ScRu<sub>2</sub>Ga<sub>2</sub> (space group P4/mbm), point defect Sc<sub>Ga</sub><sup>0</sup>, 30-atom supercell by DFT-PBEsol -> D(E) averaged from about 0.4 eV below to about 0.4 eV above E<sub>F</sub> 0.449 states/eV per atom
Ti<sub>5</sub>Ta<sub>3</sub>C<sub>4</sub> (space group R3m), point defect Hf<sub>Ti</sub> (site 1 of 3), 1 out of 20 by PET-OMAD-S (machine-learned potential) -> substitutional energy 0.22 eV
Ni<sub>5</sub>As<sub>2</sub> (space group Ibam), (010) surface plane, 11.2 Å thick film by DFT-r2SCAN -> electron work function 4.61 eV
ZrMnPt2 (space group P4/mmm), neutral C interstitial, 32-atom cell by DFT-r2SCAN -> D(E) averaged from about 0.4 eV below to about 0.4 eV above E<sub>F</sub> 0.573 states/eV per atom, degree of spin polarisation around E<sub>F</sub> -42.21 %, total magnetic moment per cell 25.44 Bohr magnetons, maximum local spin moment 3.675 Bohr magnetons
Mo2Ir3B5 (space group Imm2) by r2SCAN+SOC -> D(E) averaged from about 0.4 eV below to about 0.4 eV above E<sub>F</sub> 0.343 states/eV per atom
rhombohedral LaGaO<sub>3</sub>, point defect Y<sub>La</sub>, 1 out of 6 by HISS -> calculated widest DOS gap near the Fermi level E<sub>F</sub> 6.848 eV, calculated electronic gap between occupied and empty levels 6.848 eV; vs lab value: undoped LaGaO3 (Pnma): band gap = 4.4 eV
LaRhPF (space group P4/nmm), (100) surface plane, 5.8 Å thick film by DFT-PBEsol -> D(E) averaged from about 0.2 eV below to about 0.2 eV above E<sub>F</sub> 0.501 states/eV per atom
Sr<sub>3</sub>NbFe<sub>2</sub>O<sub>9</sub> (space group P-3m1), point defect V<sub>Sr</sub><sup>0</sup> (site 2 of 2), 45-atom supercell by PBEsol+DMFT -> largest persistent d-electron local moment in the paramagnet 4.198 Bohr magnetons, maximum instantaneous local moment of a d shell 4.296 Bohr magnetons
Pb4SnS5 (space group C2/m), (100) surface, 12.0 Å film by r2SCAN+rVV10+SOC (remark: doubtful: it includes the strain energy of another functional's geometry) -> E<sub>surf</sub> 0.46 J/m^2
HfZr<sub>2</sub>TiN<sub>4</sub> (space group C2/m), (010) surface plane, 7.9 Å thick film by DFT-HSE06 -> calculated VBM–CBM gap 0.00 eV
Cs<sub>2</sub>GeBr<sub>6</sub> (space group Fm-3m) by r2SCAN+SOC (remark: doubtful: it includes the strain energy of another functional's geometry) -> formation energy per atom -1.42 eV/atom
HgIn2S4 (space group I41/amd), neutral S interstitial, 28-atom cell by DFT-PBEsol (remark: doubtful) -> total magnetic moment per cell 0.111 Bohr magnetons, maximum local spin moment 0.031 Bohr magnetons
TiRuRhZn (space group F-43m) by r2SCAN+SOC -> D(E) averaged from about 0.2 eV below to about 0.2 eV above E<sub>F</sub> 0.712 states/eV per atom, average Fermi velocity 3.821 10⁵ m/s
WMo<sub>2</sub>Al (space group P4<sub>2</sub>/mmc), point defect O<sub>i</sub><sup>0</sup>, 32-atom supercell by DFT-r2SCAN -> D(E) averaged from about 0.4 eV below to about 0.4 eV above E<sub>F</sub> 0.437 states/eV per atom
Nb3MoAl4 (space group I4mm) by r2SCAN+SOC -> V/N 16.8 A^3/atom
ScV<sub>4</sub>Al<sub>8</sub> (space group I4/mmm) by DFT (LDA) -> D(E) averaged from about 0.4 eV below to about 0.4 eV above E<sub>F</sub> 0.717 states/eV per atom